Simulation summary

AM05 run on rhombohedral PbHgCl₆ (space group R3̄, rhombohedral) (remark: doubtful) finished: mean high-frequency relative permittivity = 6.077, n_∞ (orientational average) = 2.465
DFT-r2SCAN run on monoclinic CO₂ (carbon dioxide) (space group C2, monoclinic), under biaxial strain of -3% in the (001) plane finished: calculated bandgap energy = 8.8 eV
DFT-HSE06 run on orthorhombic Al₅Sb₃Se₃ (space group Pmm2, orthorhombic) finished: mean atomic volume = 28 Å³ per atom
DFT-PBEsol run on tetragonal ZnBeGe₂As₄ (space group I4̄, tetragonal) finished: calculated E_g (direct) = 0.759 eV
DFT-PBEsol run on cubic cesium silver bismuth bromide, at a pressure of 4 GPa finished: lowest zone-center optical phonon frequency (negative if imaginary) = -30.36 1/cm
DFT-r2SCAN run on L12 Pt3Sn (space group Pm-3m), +1% biaxial strain in the (111) plane, other dimensions held finished: lowest zone-center optical phonon frequency (negative if imaginary) = 78.34 1/cm
DFT-r2SCAN run on orthorhombic MoNb₂Si₆ (space group C222, orthorhombic) finished: formation enthalpy = -0.5 eV per atom
DFT-HSE06 run on LuNbO4 (space group Pban) finished: lowest zone-center optical phonon frequency (negative if imaginary) = 75.02 1/cm
DFT-HSE06 run on BaSrCa2Sb2O (space group I4mm), -3.6% biaxial strain in the (001) plane finished: cell parameter a = 4.663 Å, lattice parameter c = 18.03 Å, theoretical density = 4.784 g/cm^3, nearest-neighbor distance averaged over all atoms = 2.799 Å, minimum distance from Ca to its nearest neighbors = 2.341 Å, maximum distance from Ca to its first-shell neighbors = 2.341 Å
DFT-PBEsol run on rhombohedral RbICl₂ (rubidium dichloroiodide) (space group R3̄m, rhombohedral) finished: B_0 = 12 GPa
DFT (LDA) run on cubic AgRb₂AsF₆ (space group Fm3̄m, cubic), lattice fixed to that of Rb₂NaAsF₆ finished: mean high-frequency relative permittivity = 3.312, n_∞ (orientational average) = 1.820, optical anisotropy Δn (n_e − n_o) = 0.000
DFT-r2SCAN run on cubic AlIrMnTa (space group F4̄3m, cubic), +0.75% uniaxial strain parallel to [111] finished: calculated bandgap energy = 0.3 eV
DFT-r2SCAN run on orthorhombic CdBePo₂ (space group Pmn2₁, orthorhombic) finished: mean atomic volume = 31 Å³ per atom
PET-OMAD-S+D3(BJ) (machine-learned potential) run on cuprite cuprous oxide, under biaxial strain of +3% in the (110) plane finished: E(ε) − E(0) = -1.664 meV/atom, mean in-plane normal stress in the tension-positive convention = -0.030 GPa
PET-OMAD-S (machine-learned potential) run on rhombohedral GaPdSrBa (space group R3m, rhombohedral), at a pressure of 2 GPa finished: lowest zone-center optical phonon frequency (negative if imaginary) = 49.89 1/cm
G0W0+BSE run on orthorhombic TlRb₂PO₄ (space group Imm2, orthorhombic) finished: exciton binding energy (lowest direct state) = 1.014 eV, lowest dipole-allowed exciton energy = 4.905 eV, refractive index n at 589 nm with electron-hole interaction = 1.842
DFT-r2SCAN run on zinc-blende SiGe, +1.5% uniaxial strain parallel to [110] finished: E(ε) − E(0) = 2.315 meV/atom, tension-positive uniaxial stress = 2.299 GPa
SevenNet-l3i5 (machine-learned potential) run on Ti2Pd2GeSi (space group R3m) finished: B_0 = 138 GPa
SG4 run on GaAlAsSb (space group Pmm2), -1.6% biaxial strain in the (001) plane finished: mean atomic volume = 25 Å³ per atom
DFT-HSE06 run on triclinic Cd₅STeSe₃ (space group P1, triclinic) finished: theoretical density = 5.415 g/cm^3, nearest-neighbor distance averaged over all atoms = 2.626 Å, cell parameter a = 6.177 Å, b = 7.554 Å, lattice parameter c = 7.562 Å, average distance between Te and its 4 nearest neighbours = 2.815 Å
OFR2 run on FeB-type zirconium monogermanide (remark: doubtful: it includes the strain energy of another functional's geometry) finished: formation enthalpy = -0.8 eV per atom
r2SCAN+D3(BJ)-ATM run on CaMgO2 (space group Pmmn) finished: calculated E_g (direct) = 5.081 eV
HISS run on GaNbO4 (space group Pnc2) finished: calculated E_g (direct) = 5.783 eV
DFT-PBEsol run on monoclinic Cs₆H₄IBr (space group C2/m, monoclinic) (remark: without LO-TO splitting) finished: ω_max(Γ) = 629 1/cm
DFT-PBEsol run on HfSiO4 (space group I41/amd), +2% biaxial strain in the (001) plane finished: mean atomic volume = 11 Å³ per atom [expt.: unstrained HfSiO4 (I41/amd): volume 10.73 Å³/atom (diffraction)]
M05-2X run on Tl2HfBr6 (space group C2/m) finished: calculated bandgap energy = 6.7 eV
GLLB-SC run on orthorhombic CdBeSSe (space group Pmm2, orthorhombic) finished: conduction-band effective mass = 0.22 m0
PET-OMAD-S (machine-learned potential) run on monoclinic AuYBaTe₃ (space group P2₁/m, monoclinic) finished: mean atomic volume = 32 Å³ per atom
DFT-PBEsol run on tetragonal Sr₂Se₃ (space group I4₁md, tetragonal), lattice fixed to that of Ba₂Se₃ (remark: without LO-TO splitting) finished: ω_max(Γ) = 248 1/cm
DFT-r2SCAN run on Pt7Cu (space group Fm-3m) (remark: without LO-TO splitting) finished: ω_max(Γ) = 207 1/cm
optB88-vdW run on monoclinic NbTiSe₄ (space group P2/m, monoclinic) finished: density of states N(E) averaged over approximately E_F ± 0.2 eV = 0.530 states/eV per atom
DFT (LDA) run on tetragonal RuRbKSe₂Cl₄ (space group I4̄m2, tetragonal) (remark: doubtful: it includes the strain energy of another functional's geometry) finished: formation enthalpy = -1.0 eV per atom